First-principles data

InN (P63/mmc) by LDA → volume 13 Å³/atom [measured: InN (P63mc): volume = 15.39 Å³/atom (diffraction)]